rhombohedral ScInN2 (R-3m, No. 166), -2.4% biaxial strain in the (10-10) plane; PW91; calculated energy gap: 1.88 eV
rhombohedral GaBAs2 (R3m, No. 160); r²SCAN; calculated energy gap: 0.60 eV
antifluorite magnesium germanide; GGA-PBEsol (remark: doubtful: the gap is so narrow that the bands may be crossed or inverted); calculated energy gap: 0.08 eV [measured: band gap 0.57 eV (optical indirect gap)]
rhombohedral GaAlO3 (R3m, No. 160), +1% biaxial strain in the (0001) plane; HSE06@PBE; calculated energy gap: 3.75 eV [measured: GaAlO3 (alloy, R-3c): band gap 6.45 eV (film, XPS energy-loss onset)]
B2 ZnAu (Pm-3m, No. 221); GGA-PBE; calculated energy gap: 0.00 eV [measured: band gap 0 eV (CsCl type, a metal, no gap)]
2H-SiC (P63mc), started as wurtzite; GW (G0W0@LDA); calculated energy gap: 3.19 eV [measured: band gap 3.2 eV (2H)]
zinc-blende BP (F-43m), +1.5% biaxial strain in the (110) plane; HSE06@PBE; calculated energy gap: 1.86 eV [measured: unstrained BP (F-43m): band gap 2.1 eV]
α-lithium aluminate (R-3m, No. 166); GGA-PBE; calculated energy gap: 6.04 eV
rhombohedral TaVC2 (R3m, No. 160); GGA-PBE; calculated energy gap: 0.00 eV
trigonal SrGaGeH (P3m1, No. 156); HSE06@PBE; calculated energy gap: 1.01 eV
trigonal CaMg2Sb2 (P-3m1, No. 164), -1.5% biaxial strain in the (0001) plane, other dimensions held; GGA-PBEsol; calculated energy gap: 0.76 eV
zinc-blende AlAs (F-43m), +1.5% uniaxial strain along [110]; GGA-PBEsol; calculated energy gap: 1.24 eV [measured: unstrained AlAs (zincblende, F-43m): band gap 2.13 eV (300 K)]
Al3PAs2 (I-4m2); GW (G0W0@PBEsol); calculated energy gap: 2.05 eV
2H-aluminum nitride; PBE0; calculated energy gap: 6.28 eV [measured: band gap 6.02 eV (298 K, direct)]
hexagonal KZnAs (P63/mmc, No. 194), +1.5% uniaxial strain along [0001], other dimensions held; GGA-PBE; calculated energy gap: 0.41 eV
Hf2Cd (I4/mmm); GGA-PBEsol; calculated energy gap: 0.00 eV
D022 VNi3; GGA-PBEsol; calculated energy gap: 0.00 eV
rhombohedral tungsten diselenide (R3m, No. 160), on the lattice of WS2; rev-vdW-DF2; calculated energy gap: 0.67 eV [measured: WSe2 (P63/mmc): band gap 1.2 eV (n-type)]
MgPbSe2 (P4/mmm); SCAN; calculated energy gap: 0.00 eV
NbWRhAl (P4mm); r²SCAN; calculated energy gap: 0.00 eV
orthorhombic cadmium selenide (Cmc21, No. 36); GLLB-SC; calculated energy gap: 1.52 eV [measured: CdSe (α, P63mc): band gap 1.74 eV (298 K)]
tetragonal NbZrTi2N4 (P4/mmm, No. 123); TPSS; calculated energy gap: 0.00 eV
tetragonal GeSi3 (P-4m2, No. 115); GW (G0W0@PBE); calculated energy gap: 0.80 eV
cubic CdHg3Te4 (P-43m, No. 215); r²SCAN+D3(BJ); calculated energy gap: 0.00 eV